When MnGa4 (Im-3m) (+3.6% biaxial strain in the (001) plane) is calculated with RPBE, the density of states within about 0.4 eV of the Fermi energy is 0.346 states/eV per atom and the largest local magnetic moment (spin contribution) is 1.432 μB. Measurements on unstrained MnGa4 (cubic PtHg4 type, Im-3m) find an ordered moment of 0.8 μB (for Mn, 1.5 K, neutron powder diffraction).
When Ga7P4As3 (R3) (+1% biaxial strain in the (0001) plane) is calculated with DFT (PBEsol), the unit cell dimension a is 10.45 Å, the cell length c is 9.535 Å, the ρ is 4.622 g/cm^3, the ⟨d_NN⟩ is 2.383 Å, the shortest P–X distance (X in the first shell) is 2.363 Å and the largest P–ligand distance in the first coordination shell is 2.392 Å.
When Au2ClBr (I41md) (-3.6% biaxial strain in the (001) plane) is calculated with DFT (PBE), the lattice strain Δd/d_0 of the (001) planes is 3.445 %.
When MoVS2Se2 (P3m1) (+3% biaxial strain in the (0001) plane) is calculated with PBE+D3(BJ), the lattice strain Δd/d_0 of the (0001) planes is -1.269 %.
When Ni3Co2Fe (P2/m) (+1.5% biaxial strain in the (001) plane, other dimensions held) is calculated with DFT-LDA, the net spin moment is 1.26 μB/atom.
We ran MACE-MPA-0 (machine-learned potential) on SnTa3Te6 (P63/mcm) and found that its elastic stiffness c44 is 16.69 GPa, its Poisson's ratio (Hill) is 0.239, its polycrystalline longitudinal sound velocity is 2.808 km s⁻¹, its transverse sound velocity v_t of the polycrystalline aggregate is 1.645 km s⁻¹ and its elastic Debye temperature θ_D is 175.4 K.
We ran TPSS on NbW3Si8 (Cmmm) (remark: doubtful: it includes the strain energy of another functional's geometry) and found that its ΔH_f is -0.44 eV per atom.
When Bi2TiAlO6 (I4/m) (at 12 GPa) is calculated with PET-OMat-S (machine-learned potential), the average volume per atom is 11.1 Å^3/atom.